Lattice constant a: calculated and measured

### Pb2FeWO6 (Fm-3m)
| source | value | notes |
|---|---|---|
| r2SCAN | 7.972 Å | calculated |
| measured | 8.05 Å | - |

### Cs2KCrF6 (Fm-3m)
| source | value | notes |
|---|---|---|
| HSE06 | 9.071 Å | calculated |
| PBE+U | 9.179 Å | calculated |
| r2SCAN | 8.989 Å | calculated |
| PBEsol | 8.942 Å | calculated |
| measured | 9.004 Å | diffraction |

### CsMo3Se3 (P63/m)
| source | value | notes |
|---|---|---|
| PBEsol | 9.535 Å | calculated |
| measured | 9.544 Å | Tl2Mo6Se6 type, single crystal, X-ray diffraction |

### cubic ZrW2O8 (P213)
| source | value | notes |
|---|---|---|
| PBEsol | 9.2 Å | calculated |
| HSE06 | 9.188 Å | calculated |
| LDA | 9.122 Å | calculated |
| r2SCAN | 9.21 Å | calculated |
| PBE | 9.285 Å | calculated |
| measured | 9.154 Å | cubic |
| measured | 9.155 Å | 302 K, diffraction |
| measured | 9.158 Å | cubic |
| measured | 9.155 Å | diffraction |